CsSiTe3 (P-1) by PET-OMat-S+D3(BJ) (machine-learned potential) => shear modulus (Hill average) 6.26 GPa, Young's modulus (Hill average) 16.38 GPa, Poisson's ratio (Hill average) 0.308, longitudinal speed of sound in a polycrystal 2.172 km/s, transverse speed of sound in a polycrystal 1.145 km/s, elastic Debye temperature 113.5 K
barium lead fluoride (BaPbF6) (R-3) by LAK (remark: doubtful) => hole mass (harmonic mean over directions) 3.920 m_e
Ti-Co compound Ti2Co (I4/mcm) by HSE => volume 14.6 Å³/atom [observed: Ti2Co (Fd-3m): volume = 12.70 Å³/atom (diffraction)]
LaRhP (I41md), -2.4% uniaxial strain along [110], other dimensions held by MACE-MPA-0 (machine-learned potential) => energy relative to the unstrained cell 5.946 meV/atom, uniaxial stress, positive in tension -4.016 GPa